Simulation summary

Formula; Space group; System; experiment; Theory; Remark; Result
HfCuAl; P-6m2, No. 187; -; -; PBEsol; -; "electronic DOS in a window of about ±0.2 eV centered on the Fermi energy 0.574 states/eV per atom; isotropic shear modulus μ (Hill approximation) 78.61 GPa; modulus of elasticity (Hill average) 197.1 GPa; C11 245.9 GPa; C12 75.78 GPa; C13 96.52 GPa"
GeAs2STe3; R3m, No. 160; with the lattice vectors of GeSb2STe3; -; mBEEF; -; electronic DOS in a window of about ±0.2 eV centered on the Fermi energy 0.051 states/eV per atom
Ti2WNi; Fm-3m; +0.5% uniaxial strain along [001]; -; HSEsol+SOC; -; "electronic DOS in a window of about ±0.2 eV centered on the Fermi energy 0.306 states/eV per atom; mean carrier speed at the Fermi energy 3.542 10⁵ m/s; energy relative to the unstrained structure 0.272 meV atom⁻¹; axial stress under uniaxial loading (tensile positive) 1.296 GPa"
Ti4Ru3Ag; Pmmm, No. 47; -; -; HSE12s+SOC; -; electronic DOS in a window of about ±0.2 eV centered on the Fermi energy 0.530 states/eV per atom
TiTa3; P4/mmm, No. 123; -; -; AM05+SOC; -; electronic DOS in a window of about ±0.2 eV centered on the Fermi energy 1.653 states/eV per atom
Ru5Ge; P2/m, No. 10; uniaxially strained by -1% along [010]; -; PBEsol; doubtful: it relaxed to a cell whose proportions differ from the given one's by over 8%; "electronic DOS in a window of about ±0.2 eV centered on the Fermi energy 1.070 states/eV per atom; energy relative to the unstrained structure 1.001 meV atom⁻¹; axial stress under uniaxial loading (tensile positive) -2.396 GPa"
MoSn2; I4/mcm; -; -; HSEsol+SOC; -; electronic DOS in a window of about ±0.2 eV centered on the Fermi energy 0.266 states/eV per atom
Al; Fm-3m; -3.6% uniaxial strain along [111], other dimensions held; unstrained Al (Fm-3m): plasma energy 15.2 eV (from fit of measured dielectric function to free-electron model, optical), plasma energy 12.5 eV (Drude fit to optical data), plasma energy 15 eV, product of resistivity and mean free path 7.6 10⁻¹⁶ Ω m² (single crystal, by Fuchs' model, residual resistivity against thickness); r2SCAN; -; "electronic DOS in a window of about ±0.2 eV centered on the Fermi energy 0.337 states/eV per atom; mean carrier speed at the Fermi energy 15.49 10⁵ m/s; directionally averaged bare plasma frequency 12.44 eV; ωp (basal plane) 12.62 eV; Drude plasma energy ħω_p along the c axis 12.06 eV; product of resistivity and electron mean free path, averaged over directions 5.368 10⁻¹⁶ Ω m²"
CdPdNiIn; F-43m, No. 216; with the lattice vectors of MgPdNiIn; -; LAK; -; "electronic DOS in a window of about ±0.2 eV centered on the Fermi energy 0.454 states/eV per atom; mean carrier speed at the Fermi energy 8.024 10⁵ m/s; maximum local spin moment 0.000 μ_B"
ordered Sn0.375Ge0.625; P-4m2, No. 115; +1.5% equibiaxial strain in (110); -; PBEsol; -; "electronic DOS in a window of about ±0.2 eV centered on the Fermi energy 0.076 states/eV per atom; energy relative to the unstrained structure 3.436 meV atom⁻¹; average in-plane normal stress (+ tensile, − compressive) 1.312 GPa"
LaPdCuZn; R3m, No. 160; -; -; LDA; -; "electronic DOS in a window of about ±0.2 eV centered on the Fermi energy 0.599 states/eV per atom; mean carrier speed at the Fermi energy 4.869 10⁵ m/s"
AuPt2Zn; I-4m2, No. 119; -; -; PBEsol; -; "electronic DOS in a window of about ±0.2 eV centered on the Fermi energy 0.581 states/eV per atom; mean carrier speed at the Fermi energy 4.277 10⁵ m/s"